At the r2SCAN level, Na2MgMn3O8 in R-3m, rhombohedral shows a largest spin moment on one atom of 2.605 μB.
At the r2SCAN level, an As substitutional (As(Si)) in Si in Ia-3, cubic (dopant: As, 1.56%) shows a lattice constant a of 6.646 Å, a mean distance from the doped site to its 4 nearest neighbours of 2.446 Å and a change in volume per atom of 0.067 %.
At the PBE level, Ga3P2As in Imm2, orthorhombic shows a lattice constant a of 3.948 Å, a lattice constant b of 11.84 Å, a lattice constant c of 5.582 Å, a density of 4.403 g/cm³, a mean distance to the nearest neighbour of 2.398 Å and a shortest distance between two atoms of 2.385 Å.
At the PBE level, AlIn3GaP3As2 in Pm, monoclinic (remark: doubtful: the gap is so narrow that the bands may be inverted) shows a hole mass (harmonic mean over directions) of 0.144 m_e.
At the AM05 level, GeSb2STe3 in R3m, rhombohedral (remark: doubtful: it includes the strain energy of another functional's geometry) shows an energy of formation of -0.15 eV per atom.
At the PBE+D3(BJ) level, a neutral Ge vacancy (site 1 of 5) in SiGe5N8 in Pm (28-atom cell, from the pure elements) (remark: doubtful: it includes the strain energy of another functional's geometry) shows a defect formation energy of 8.92 eV.
According to r2SCAN, w-BN has a volume of 5.9 Å³ per atom. In experiments on BN (F-43m), the volume is 5.91 Å³/atom (diffraction).
According to PBEsol, TaNbN2 in Pmm2, orthorhombic has an energy of formation of -1.37 eV per atom.
According to PBE, an Y2ScAlN4(11-20) slab in R-3m, rhombohedral (4.9 Å slab) has an electron affinity of 2.80 eV.
At the PBE level, a neutral Sc antisite on the Y site (Sc(Y)) in YSc2InN4 in C2/m, monoclinic (32 atoms/cell) shows a mean outward shift of the defect site's first shell of neighbours of -0.077 Å and a largest shift of a host atom of 0.083 Å.
According to r²SCAN+rVV10, SnGe2Si3C6 in P-62m has a hole mass (harmonic mean over directions) of 0.547 m_e, a shear modulus (Hill average) of 47.69 GPa, a Young's modulus (Hill average) of 120.9 GPa, a highest zone-centre vibration of the computed cell of 1051 cm⁻¹ and a Poisson's ratio (Hill average) of 0.268.
At the PBE+D3 level, an ilmenite-type MgSnO3(11-20) slab in R-3, rhombohedral (10.5 Å slab) (remark: doubtful: it includes the strain energy of another functional's geometry) shows a surface energy of 1.92 J/m².
According to optB88-vdW, LaRu3SiGe in P6_3/mmc, hexagonal (remark: doubtful: it includes the strain energy of another functional's geometry) has an energy of mixing from LaRu3Ge2 and LaRu3Si2 in the P6/mmm structure of 9.971 meV/atom.
At the PBE level, a ZrTiO4(100) slab in Pmn2_1, orthorhombic (3.9 Å slab) shows an electron affinity of 3.40 eV.
According to WC, the (001) surface of In in I4/mmm (6.7 Å film) (remark: doubtful: it includes the strain energy of another functional's geometry) has a surface energy of 0.47 J/m². As measured, In (I4/mmm) has a mean surface energy of 0.674 J/m² (high temperature, near melting point).
At the PBEsol level, a neutral Al-site vacancy (V(Al)) (site 5 of 5) in WMoAl10 in P312, trigonal (36-atom cell, chemical potentials of the pure elements) shows a defect formation energy of 2.18 eV.